Computed values

Task: estimate the DFT (r2SCAN) result for PtPbH6 [R-3m].
Answer: cell volume per atom 10.2 Å³ per atom

Q: What does DFT (PBEsol) give for Sr3SiO [Pnma, orthorhombic]?
A: The cell volume per atom is 25.1 Å³ per atom.
As measured, it has a volume of 25.54 Å³/atom (diffraction).

Q: What does PET-OMat-S (machine-learned potential) give for ZnHg4S4Se [P1]?
A: The cell volume per atom is 26.2 Å³ per atom.

Q: What does DFT (r2SCAN) give for NaRhF6 [R-3, rhombohedral] ((0001)-plane biaxial strain: +0.5%) (remark: doubtful: the cell may not be fully relaxed)?
A: The cell volume per atom is 13.8 Å³ per atom.

Q: What does DFT (PBEsol) give for Pt2Cu3Al5 [P4/mmm, tetragonal] (uniaxial strain ∥ [110]: +3.6%)?
A: The cell volume per atom is 13.8 Å³ per atom.

Task: estimate the BKS (force field) result for beta-cristobalite SiO2 [I-42d, tetragonal] ((100)-plane biaxial strain: +1.2%).
Answer: cell volume per atom 17.1 Å³ per atom
In experiments on unstrained SiO2 (P3221), the volume is 13.03 Å³/atom (diffraction).

Q: What does PET-MAD-S 1.6 (machine-learned potential) give for Sr2PtAg [R3m]?
A: The cell volume per atom is 35.1 Å³ per atom.

Q: What does SevenNet-l3i5 (machine-learned potential) give for AcAuTeO6 [P312, trigonal]?
A: The cell volume per atom is 15.5 Å³ per atom.

Q: What does MACE-MPA-0 (machine-learned potential) give for CoCu3Al6 [P3m1, trigonal] (uniaxial strain ∥ [1-100]: -1.5%)?
A: The cell volume per atom is 14.3 Å³ per atom.

Task: estimate the optB88-vdW result for CO2 phase I.
Answer: cell volume per atom 13.2 Å³ per atom
When it is measured, the volume is 14.82 Å³/atom (150 K, diffraction).

Task: estimate the PET-OMAD-S (machine-learned potential) result for Hf2O3 [C2/m, monoclinic] (uniaxial strain ∥ [010]: +1.5%).
Answer: cell volume per atom 12.6 Å³ per atom

Q: What does PET-OMAD-S (machine-learned potential) give for In2Zn5 [R-3m]?
A: The cell volume per atom is 18.4 Å³ per atom.

Task: estimate the GFN1-xTB (tight binding) result for Al5Ga3P6Sb2 [Cm].
Answer: cell volume per atom 22.6 Å³ per atom

Task: estimate the HISS+SOC result for CsCl-type RuAl ((110)-plane biaxial strain: -1.6%).
Answer: cell volume per atom 12.7 Å³ per atom
As measured, unstrained RuAl (Pm-3m) has a volume of 13.39 Å³/atom (diffraction).

Task: estimate the PET-OMat-S (machine-learned potential) result for rutile GeO2 [P42/mnm] (+1% uniaxial strain along [100]).
Answer: cell volume per atom 9.8 Å³ per atom
Experiment gives unstrained GeO2 (P42/mnm) a volume of 9.26 Å³/atom (diffraction).

Task: estimate the DFT (PBEsol) result for GaIn4As2Sb3 [I-4m2] (+1% uniaxial strain along [100]).
Answer: cell volume per atom 30.9 Å³ per atom

Task: estimate the SevenNet-0 (machine-learned potential) result for BaSrSn2Cl12 [R-3m, rhombohedral].
Answer: cell volume per atom 36.7 Å³ per atom

Q: What does PET-OMat-S (machine-learned potential) give for Y3TiCo8 [R3m, rhombohedral] (pressure: 2.5 GPa)?
A: The cell volume per atom is 14.1 Å³ per atom.

Q: What does DFT (PBEsol) give for Cd3SbBr3 [Pm, monoclinic]?
A: The cell volume per atom is 36.4 Å³ per atom.

Q: What does PET-MAD-S 1.6 (machine-learned potential) give for Zr4AlCdC2 [P-6m2]?
A: The cell volume per atom is 17.9 Å³ per atom.

Task: estimate the rVV10 result for C16H22N2O4S [P1, triclinic].
Answer: cell volume per atom 9.2 Å³ per atom
In the lab, it shows a volume of 9.77 Å³/atom (173 K, diffraction).

Q: What does GFN1-xTB (tight binding) give for WPd7 [I4/mmm, tetragonal] (pressure: 4.5 GPa)?
A: The cell volume per atom is 15.3 Å³ per atom.

Q: What does DFT (PBEsol) give for Cu2HgGeSeTe3 [Cm, monoclinic] ((001)-plane biaxial strain: +1.2%)?
A: The cell volume per atom is 26.9 Å³ per atom.

Task: estimate the PET-MAD-S 1.6 (machine-learned potential) result for Li2MgI4 [P-1, triclinic].
Answer: cell volume per atom 30.5 Å³ per atom

Q: What does CHGNet 0.3.0 (machine-learned potential) give for Pb4SnS2Se3 [R-3m, rhombohedral] ((0001)-plane biaxial strain: +1%)?
A: The cell volume per atom is 28.5 Å³ per atom.

Task: estimate the HSE12s result for IrPt2Cu3 [Pmmm, orthorhombic].
Answer: cell volume per atom 13.5 Å³ per atom

Task: estimate the MACE-MPA-0 (machine-learned potential) result for RhPt3 [Pmmn, orthorhombic].
Answer: cell volume per atom 15.5 Å³ per atom

Q: What does DFT (PBEsol) give for FeNi2Pd2Cu3 [P4mm, tetragonal]?
A: The cell volume per atom is 12.0 Å³ per atom.

Task: estimate the DFT (PBEsol) result for AgNaIn2Te4 [I-4].
Answer: cell volume per atom 35.3 Å³ per atom

Q: What does PET-MAD-S 1.6 (machine-learned potential) give for Nb4GaC3 [P63/mmc]?
A: The cell volume per atom is 13.0 Å³ per atom.

Task: estimate the DFT (r2SCAN) result for AuInSn [P4mm, tetragonal] (pressure: 4 GPa).
Answer: cell volume per atom 21.9 Å³ per atom

Task: estimate the PET-MAD-S 1.6 (machine-learned potential) result for HgMoIr2 [P4/mmm, tetragonal].
Answer: cell volume per atom 15.8 Å³ per atom